DFT results

formula  space group  system  functional  remark  result  observed
trigonal PtRhNi  P3m1, No. 156  -  r2SCAN+rVV10  -  DOS within ~0.2 eV of EF 1.124 states/eV per atom; spin polarisation in the vicinity of the Fermi level -41.29 %; maximum local spin moment 1.091 μB  -
body-centered cubic lithium  -  -  GGA-PBEsol  -  mean atomic volume 20.1 Å³ per atom  volume 21.05 Å³/atom (20 K, diffraction)
orthorhombic MgSn2As2  Cmc21, No. 36  +2% uniaxial strain along [100]  PET-OMat-S+D3(BJ) (machine-learned potential)  -  mean atomic volume 23.8 Å³ per atom  -
hexagonal Co4PdCu  P-6, No. 174  +1.6% uniaxial strain along [11-20], other dimensions held  HSE06 hybrid DFT  doubtful: the cells may be in different spin or electronic states, so their differences needn't come from the stated change  DOS within ~0.2 eV of EF 0.390 states/eV per atom; spin polarisation in the vicinity of the Fermi level -31.00 %; maximum local spin moment 2.219 μB  -
trigonal MgSnBr6  P312, No. 149  -  PET-MAD-S 1.6 (machine-learned potential)  -  mean atomic volume 28.3 Å³ per atom  -
brucite-type H2NiO2  -  -  DFT-LDA  -  maximum local spin moment 1.555 μB  ordered moment 2 μB (beta, brucite type, powder, for Ni, neutron diffraction)
monoclinic C2H2Cl4  P21/c, No. 14  -  HSE06+D3  doubtful  me* 1.49 m_0  -
K2HgTiSe4  I-42m  -  r2SCAN meta-GGA  -  directionally averaged hole effective mass (harmonic mean) 1.218 m_0; shear modulus (VRH average) 14.11 GPa; VRH-averaged elastic modulus E 35.73 GPa; elastic tensor component C11 42.95 GPa; elastic tensor component C12 14.54 GPa  -
monoclinic K2Ga2As3  P21/c, No. 14  -  HSE06 hybrid DFT  -  computed band-gap energy 1.83 eV  -
tetragonal SrEuPd4Sn4  P4mm, No. 99  -  SevenNet-l3i5 (machine-learned potential)  -  ΔHf -0.73 eV per atom  -
monoclinic CdAl4Se7  C2/c, No. 15  -  r2SCANh  -  computed minimum direct band gap 1.955 eV  -
rhombohedral Sr3BiO6  R-3, No. 148  -1% uniaxial strain along [0001]  r2SCAN meta-GGA  -  lattice parameter along the a axis 6.234 Å; lattice constant c 14.65 Å; mass per unit volume 5.735 g/cm^3; avg. NN distance rNN 2.213 Å; shortest Bi–neighbor distance in the first coordination shell 2.100 Å; d_max from Bi to its first coordination shell 2.100 Å  -